## CsHTe in P2₁/m
SG4 results
remark: without LO-TO splitting
top zone-centre optical mode: 2025 cm^-1

## Cs₂PdTe₂ in Immm
mBEEF results
mh* (harmonic average over directions): 0.875 m0

## YRuSi in P4/nmm
HSE06 hybrid DFT results
remark: without LO-TO splitting
top zone-centre optical mode: 361 cm^-1

## SrPtAl in P6̄2m
DFT-LDA results
near-Fermi-level density of states (DOS, window half-width ≈ 0.2 eV): 0.496 states/eV per atom

## Ta5VN6 in P-6
PET-OMAD-S (machine-learned potential) results
volume per atom: 10.9 Å³ per atom

## BaAu₂In₂ in I4/mmm
HSE12s results
lowest ω_opt(Γ) (< 0 if imaginary): 49.64 cm^-1

## Ca2ScO3 in Immm
optB86b-vdW results
formation energy per atom: -3.17 eV/atom

## ordered Cd₀.₂Hg₀.₈Se₀.₆Te₀.₄ in Imm2, +1.6% biaxial strain in the (001) plane
Stillinger-Weber (force field) results
lowest ω_opt(Γ) (< 0 if imaginary): 34.04 cm^-1

## Zn2SnSiBiAs3 in P1
r2SCAN+SOC results
formation energy per atom: -0.13 eV/atom

## marcasite-type RuN₂
SCAN+rVV10 results
near-Fermi-level density of states (DOS, window half-width ≈ 0.2 eV): 0.342 states/eV per atom

## Al3NAs2 in I-4m2, +3% biaxial strain in the (001) plane
evGW0@r2SCAN results
computed band gap: 1.67 eV

## Ca₃IrC₄ in C2/m
r2SCAN meta-GGA results
formation energy per atom: -0.34 eV/atom

## YNiIn₂ in Cmcm
AM05 results
volume per atom: 20.0 Å³ per atom
experiment: volume 20.52 Å³/atom (diffraction)

## 1T-SiTe₂ in P3̄m1
SCAN+rVV10 results
computed band gap: 0.00 eV

## K5H4F in R-3m, +1.2% shear strain between [0001] and [11-20]
r2SCAN0 results
computed band gap: 5.50 eV

## BaCdH2O2F2 in Pm
DFT (PBEsol) results
volume per atom: 14.0 Å³ per atom